First-principles data

Formula	Symmetry	Case	Theory	Remark	Result	experiment
magnesium titanate	P4mm, No. 99	at p = 5 GPa	r2SCAN meta-GGA	-	mean atomic volume 11.6 Å³/atom	MgTiO3 (R-3) at ambient pressure: volume 10.25 Å³/atom (diffraction)
C2 Hf2 N3 Nb3	R3m, No. 160	at p = 6 GPa	GGA-PBEsol	-	calculated band gap 0.00 eV	-
Ge2STe	Pm	+0.8% biaxial strain in the (001) plane	GGA-PBE	-	distance from Ge to its farthest first-shell neighbor 2.551 Å; (001) out-of-plane strain -0.034 %	-
Co6 Ta1 W1	P4/mmm, No. 123	(001) plane strained biaxially by +0.8%	EAM (force field)	-	strain energy Es 0.231 meV/atom; average in-plane stress (σxx + σyy)/2 (tensile > 0) 0.409 GPa	-
Ge3 V1	Pm-3n, No. 223	-	GGA-PBE	-	mean atomic volume 16.6 Å³/atom	-
Al1 Ga1 P2 S6	-	two-dimensional structure	DFT-LDA	-	CBM depth below vacuum 3.85 eV	-
Cd1 Fe1 O1 S1	R3m, No. 160	-	DFT-LDA	doubtful: it includes the strain energy of another functional's geometry	formation energy -0.62 eV/atom	-
Ni1 Pt3 Si4	Pm, No. 6	-	GGA-PBE	-	formation energy -0.63 eV/atom	-
C5 Mo1 Si4	P3m1, No. 156	-	GFN1-xTB (tight binding)	without LO-TO splitting	highest-frequency Γ mode without LO–TO splitting 764 cm⁻¹	-
Fe4CoPt2Ni	Amm2	+5.4% shear strain between [001] and [010]	GGA-PBEsol	-	density of states N(E) averaged over approximately EF ± 0.2 eV 1.000 states/eV per atom; spin polarisation near the Fermi level -48.21 %; highest spin magnetic moment among all atomic sites 2.657 μB; strain energy Es 7.265 meV/atom; tangential stress 3.411 GPa	-
CoNi2Si6	Immm	+2% uniaxial strain along [010]	GGA-PBEsol	-	mean atomic volume 12.8 Å³/atom	-
Cs1 O6 W2	Fd-3m, No. 227	(001) biaxial strain, ε∥ = +2%, ε⊥ = 0	PET-OMat-S (machine-learned potential)	-	strain energy Es 10.67 meV/atom; average in-plane stress (σxx + σyy)/2 (tensile > 0) 5.069 GPa	-
Au2CuSn3	Cm	-1% biaxial strain in the (010) plane	PET-OMat-S (machine-learned potential)	-	mean atomic volume 22.2 Å³/atom	-
Al3 B5 N8	Cm, No. 8	uniaxially strained by +2% along [100]	r2SCAN meta-GGA	-	mean atomic volume 7.6 Å³/atom	-
Ge2 N2 O1	Imm2, No. 44	-	MACE-MPA-0 (machine-learned potential)	-	isotropic shear modulus μ (Hill approximation) 45.85 GPa; Hill-averaged Young's modulus 114.3 GPa; relative total energy (Cmc21 phase taken as zero) 28.83 meV/atom	-
Mg5 O6 Zn1	Cmmm, No. 65	-	rigid-ion Morse (force field)	-	mean atomic volume 9.4 Å³/atom	-